Calculated properties

Crystal & Symmetry & Case & Method & Remark & Result & lab value \\
\hline
ordered H2Mg0.5Zn0.5O2 & C2/m & +0.75% uniaxial strain parallel to [010] & PBE+D3(BJ) & - & softest optical mode frequency at q = 0 (negative if unstable) 142.2 cm^-1 & - \\
rock-salt AgBr & Fm-3m & -1% biaxial strain in the (111) plane & PW91 & doubtful & harmonic mean of the directional hole effective masses 0.567 mₑ & unstrained AgBr (Fm-3m): hole mass 1.1 m_e \\
rutile titanium dioxide & - & (001) biaxial strain, ε_∥ = +2.25%, ε_⊥ = 0 & GW (G₀W₀@PBE) & - & computed bandgap energy 2.98 eV & unstrained TiO2 (rutile, P42/mnm): band gap 3.0 eV \\
In3GaNSb3 & Pmm2 & - & WC & doubtful: it includes the strain energy of another functional's geometry & formation enthalpy 0.14 eV per atom & - \\
Al3Ir & Pm-3m & - & r2SCAN+rVV10 & - & computed bandgap energy 0.00 eV & - \\
Al6AsP4Sb & Cm & - & PBE & doubtful: it includes the strain energy of another functional's geometry & formation enthalpy -0.50 eV per atom & - \\
PbCdI4 & P3m1 & +3.6% biaxial strain in the (0001) plane, other dimensions held & LDA & - & computed smallest direct gap 1.853 eV & - \\
ordered Mg0.375Cd0.125Zn0.5S & Pm & - & HSE06@PBE & - & computed smallest direct gap 3.228 eV & - \\
ClPSi & Ima2 & - & PET-MAD-S 1.6+D3(BJ) (machine-learned potential) & doubtful: it relaxed to a cell whose proportions differ from the given one's by over 8%; without LO-TO splitting & highest-frequency Γ mode without LO–TO splitting 643 cm^-1 & - \\
Sr3ZrSn2O9 & Cmmm & +1% biaxial strain in the (010) plane & PBEsol & - & strain energy E_s 2.329 meV atom⁻¹; mean in-plane stress (negative in compression) 2.924 GPa & - \\
CoPtSi2 & P4/mmm & - & PBE & - & computed bandgap energy 0.00 eV & - \\
strontium zirconate (SrZrO3) & P6_3/mmc & - & AM05 & - & conduction-band effective mass 0.65 mₑ & - \\
Mn2SbTe5V & - & atomically thin sheet, both in-plane lattice constants changed by +3% & PBE & - & near-Fermi-level density of states (DOS, window half-width ≈ 0.2 eV) 0.520 states/eV per atom; spin polarization around the Fermi energy 53.50 %; max. atomic spin moment m_s 4.035 μ_B & - \\
CuPt-ordered GaAs0.5Sb0.5 & R3m & - & PBE & - & formation enthalpy -0.22 eV per atom & - \\
diamond cubic Si & Fd-3m & - & PBE & - & average volume per atom 20.4 Å^3/atom & volume 20.02 Å³/atom (298 K, diffraction) \\
SbVTe4 & - & sheet & LDA & - & vacuum work function 5.22 eV & - \\